Measurements on SnO2 (P42/mnm) find a formation enthalpy of -138.8 kcal/mol (rutile). Calculations on rutile SnO2 [P42/mnm] with r²SCAN yield a ΔE_f of -1.86 eV atom⁻¹. Experimentally, Fe2Zr (Fd-3m) has a volume of 14.83 Å³/atom (diffraction). With PBE+D3, we obtain for C15 Fe2Zr a V/N of 14.0 A^3/atom. Experiment gives HfN (Fm-3m) a C44 of 150 GPa (rock salt). With r²SCAN, we obtain for B1 HfN an elastic modulus C33 of 610 GPa, an elastic modulus C44 of 125 GPa and an elastic modulus C66 of 125 GPa. When SnCu2S3 (Cc) is measured, the formation enthalpy is -264 kJ/mol (from its formation enthalpy from sulphides). Calculations on mohite (SnCu2S3) with r2SCANh yield a ΔE_f of -0.45 eV atom⁻¹. Calculations on TiCl4 [P2_1/c] with HSEsol yield a theoretical E_g (direct) of 4.94 eV. Experiment gives YIr (Pm-3m) a volume of 19.65 Å³/atom (diffraction). With r²SCAN, we obtain for B2 YIr [Pm-3m] a V/N of 20.0 A^3/atom. Calculations on CaWO4 [I41/a] (on the r2SCAN structure) with DD-r2SCANH with spin-orbit coupling yield a theoretical E_gap of 6.98 eV. Experimentally, Pd3Si (Pnma) has a formation enthalpy of -252.3 kJ/mol. With OFR2, we obtain for cementite-type Pd3Si a ΔE_f of -0.59 eV atom⁻¹.